First-principles data

NaO₂Tl [#166]
functional: r2SCAN
density: 8.02 g/cm³
energy above competing phases: -151 meV/atom
cohesive energy: 3.42 eV/atom

Pt₂Si₂Sm [#129]
functional: r2SCAN
volume: 17.5 Å³ per atom

La₃NSn [#221]
functional: PBEsol
rise of the phonon-limited resistivity with temperature at 300 K: 0.36 % per K

CaPtSi [#14]
functional: r2SCAN, from the Fermi surface
mean plasma frequency: 2.63 eV

marcasite-type FeP₂
functional: r2SCAN
volume: 12.6 Å³ per atom

Tl2BeSiTe4 [I-42m]
functional: r2SCAN+rVV10
net magnetic moment: 0.00 μB per atom

AsKMg [#194]
functional: r2SCAN+rVV10
static dielectric constant: 10.8

I₃PbRb [#63]
functional: r2SCAN+rVV10
density: 5.21 g/cm³
energy above competing phases: 7 meV/atom
cohesive energy: 2.80 eV/atom

Sc2Pt3Si2 [Pbam]
functional: PBEsol
volume: 15.8 Å³ per atom
expt.: volume = 15.87 Å³/atom (298 K, diffraction)

orthorhombic PtSi [Pnma]
functional: r2SCAN, from the Fermi surface
mean plasma frequency: 4.84 eV
expt.: PtSi (Pnma): plasma energy = 3.69 eV (film, IR ellipsometry)

α-BrNTi [#59]
functional: r2SCAN+D4
hole mass in the lightest direction: 0.21 mₑ
holes' distance to the next band at their edge: 0.22 eV
mean hole mass within the layers: 0.27 mₑ

Ba₂NbO₆Y [#87]
functional: r2SCAN
volume: 15.1 Å³ per atom
expt.: Ba2NbO6Y (Fm-3m): volume = 14.99 Å³/atom (diffraction)

F₆SnZn [#225]
functional: PBEsol
remark: without LO-TO splitting
highest zone-center phonon frequency: 629 cm⁻¹

BiCa₂I [#166]
functional: r2SCAN+rVV10
volume: 35.1 Å³ per atom

LiZnSb [F-43m]
functional: r2SCAN
formation energy: -0.45 eV per atom

LuPt2Si [Pnma], (211) surface
functional: r2SCAN
work function: 4.37 eV